Within PBE, CTi3O8 in R3m, no. 160 (remark: doubtful: it includes the strain energy of another functional's geometry) is found to have a formation energy of -2.43 eV per atom.
Hg4Zn2Se3Te3 in Pm was studied in Stillinger-Weber (force field), where its G_VRH equals 18.02 GPa and its Young's modulus (Voigt–Reuss–Hill average) equals 48.31 GPa.
Within r²SCAN, VTa2NbS8 in Pmmm (remark: doubtful: it includes the strain energy of another functional's geometry) is found to have a formation energy of -1.03 eV per atom.
Within PET-OMAD-S (machine-learned potential), Ta3AlC2 MAX phase (biaxial ε_∥ = -1%, (0001) plane) is found to have a cell volume per atom of 12.9 Å^3/atom. When unstrained Ta3AlC2 (P63/mmc) is measured, the volume is 13.32 Å³/atom (293 K, diffraction).
Within PBEsol, Ag10Cu2Sn3Sb in Pm (+0.8% uniaxial strain along [010]) is found to have a calculated band gap E_g of 0.00 eV.
Within PBE+D3(BJ), InGaS2 in P-6m2 is found to have a cell volume per atom of 23.8 Å^3/atom.
Li4Fe4As3Bi in P4mm, no. 99 (ε_[001] = -0.8%, uniaxial) was studied in PBEsol, where its cell volume per atom equals 15.0 Å^3/atom.
Within PBEsol, ordered Mg0.125Hg0.375Zn0.5S in Pm, no. 6 is found to have a m_e* of 0.11 mₑ.
Within RPBE, ReNiSb in F-43m (remark: without LO-TO splitting) is found to have a highest-frequency Γ mode without LO–TO splitting of 197 1/cm.
hafnium ruthenium iridium oxide (HfRu2IrO8) in Pmmm, no. 47 was studied in MACE-MPA-0 (machine-learned potential) (remark: without LO-TO splitting), where its highest-frequency Γ mode without LO–TO splitting equals 731 1/cm.
Within PBE, tungsten titanium oxide (WTiO4) in Cmmm, no. 65 is found to have a cell volume per atom of 11.1 Å^3/atom.
Within PBEsol, titanium tin sulfide (TiSnS4) in Imma, no. 74 (biaxial ε_∥ = -4.5%, (001) plane) is found to have a cell volume per atom of 20.4 Å^3/atom.
Within rVV10, cadmium mercury zinc selenide (CdHg4ZnSe6) in Cm, no. 8 (remark: doubtful: it includes the strain energy of another functional's geometry) is found to have a formation energy of -0.24 eV per atom.
ordered AlTe0.25Se0.25S0.5 in P3m1, no. 156 (biaxial ε_∥ = +0.5%, (0001) plane) was studied in GW (G0W0 from PBE), where its calculated band gap E_g equals 1.45 eV.
Within PBEsol, MnFePd2 intermetallic in P4/mmm, no. 123 (remark: not the ground state) is found to have a net magnetic moment μ of 1.89 Bohr magnetons per atom.
TiSi4C5 in R3m, no. 160 (biaxial ε_∥ = +1%, (0001) plane) was studied in mBJ, where its direction-averaged hole mass m_h (harmonic mean) equals 0.803 mₑ.